compound	symmetry	case	theory	remark	result	experimental value
Nb3CrN4	C2/m, No. 12	-	optB86b-vdW	not the ground state	density of states within about 0.2 eV of the Fermi level 0.513 states/eV per atom; spin polarisation near the Fermi level 19.77 %; largest spin moment on one atom 2.248 μB	-
SnSi7	P-4m2	-	PBEsol	-	elastic Debye temperature 495.5 K	-
rock-salt potassium fluoride	-	pressure: 5 GPa	PBE	-	mean electron effective mass 0.53 m_e	-
corundum-type gallia	-	pressure: 2 GPa	SevenNet-l3i5 (machine-learned potential)	-	volume 10.0 Å³/atom	Ga2O3 (C2/m) at ambient pressure: volume = 10.44 Å³/atom (273 K, diffraction)
In4AsN3	P-43m, No. 215	under uniaxial strain of -0.75% in the [001] direction	PBE	-	energy relative to the unstrained cell 0.210 meV/atom; uniaxial stress, positive in tension -0.458 GPa	-
NbP (niobium monophosphide)	Fm-3m, No. 225	-	PBEsol	-	volume 15.8 Å³/atom	-
Ge4SSeTe2	Pm, No. 6	(001)-plane biaxial strain: -1%	LDA	-	volume 23.9 Å³/atom	-
Hf2TiSiO8	I-4m2, No. 119	-	LAK	-	mean electron effective mass 1.80 m_e	-
AuO2 (gold dioxide)	Fmmm, No. 69	(001)-plane biaxial strain: -3%	rev-vdW-DF2	-	volume 16.0 Å³/atom	-
NaRbSn2I6	P4/mmm	-	PBE+D3(BJ)	doubtful; without LO-TO splitting	highest zone-center phonon frequency 354 cm-1	-
Ti2Ru4PtAl3	R3m, No. 160	under uniaxial strain of +1.5% in the [0001] direction	r2SCAN	-	density of states within about 0.2 eV of the Fermi level 0.330 states/eV per atom; energy relative to the unstrained cell 2.590 meV/atom; uniaxial stress, positive in tension 4.195 GPa	-
rock-salt TiN	Fm-3m	-	r2SCAN+rVV10	-	volume 9.5 Å³/atom	volume = 9.51 Å³/atom (diffraction)